Within r2SCAN, GeSi7C2 (R3m) ((0001)-plane biaxial strain: -3%) is found to have a near-Fermi-level density of states (DOS, window half-width ≈ 0.2 eV) of 0.122 states/eV per atom, a strain energy E_s of 19.15 meV/atom and an average in-plane stress (σ_xx + σ_yy)/2 (tensile > 0) of -6.078 GPa. hexagonal Mn3Ge (uniaxial strain ∥ [0001]: -2.25%, transverse dimensions constant) was studied in PBEsol, where its near-Fermi-level density of states (DOS, window half-width ≈ 0.2 eV) equals 1.265 states/eV per atom, its spin polarisation near the Fermi level equals 54.34 %, its highest spin magnetic moment among all atomic sites equals 1.409 μB, its strain energy E_s equals 7.766 meV/atom and its uniaxial stress σ (positive in tension) equals -9.856 GPa. As measured, unstrained Mn3Ge (D0_19, P63/mmc) has an ordered moment of 2.4 μB (for Mn, 77 K, composition Mn3.4Ge). Within LDA, L21 AlFeCo2 (uniaxial strain ∥ [111]: +1.5%, transverse dimensions constant) is found to have a near-Fermi-level density of states (DOS, window half-width ≈ 0.2 eV) of 0.372 states/eV per atom, a Fermi-surface average of v_F of 4.824 10⁵ m/s, a spin polarisation near the Fermi level of 24.42 % and a highest spin magnetic moment among all atomic sites of 2.648 μB. When CoFe0.5Al0.5 (Pm-3m) is measured, the ordered moment is 2.68 μB (film, 10 nm, for Fe, 300 K, XMCD sum rules). Within LDA, TiNbAl6 (P4/mmm) is found to have a near-Fermi-level density of states (DOS, window half-width ≈ 0.2 eV) of 0.289 states/eV per atom. GaAs (P63/mmc) was studied in M06-SX, where its near-Fermi-level density of states (DOS, window half-width ≈ 0.2 eV) equals 0.280 states/eV per atom. RuHf2 (P-3m1) was studied in TPSS, where its near-Fermi-level density of states (DOS, window half-width ≈ 0.2 eV) equals 1.212 states/eV per atom. Pt2Te (P63/mmc) was studied in PBEsol, where its near-Fermi-level density of states (DOS, window half-width ≈ 0.2 eV) equals 0.484 states/eV per atom, its polarization-averaged intraband plasma energy equals 6.121 eV, its bare in-plane plasma frequency ω_p,ab equals 5.784 eV, its c-axis Drude plasma frequency equals 6.744 eV, its directionally averaged resistivity–mean free path product equals 10.33 10⁻¹⁶ Ω m² and its in-plane ρλ product equals 11.62 10⁻¹⁶ Ω m². IrNbTaTi (F-43m) was studied in TASK, where its near-Fermi-level density of states (DOS, window half-width ≈ 0.2 eV) equals 0.743 states/eV per atom and its Fermi-surface average of v_F equals 3.724 10⁵ m/s.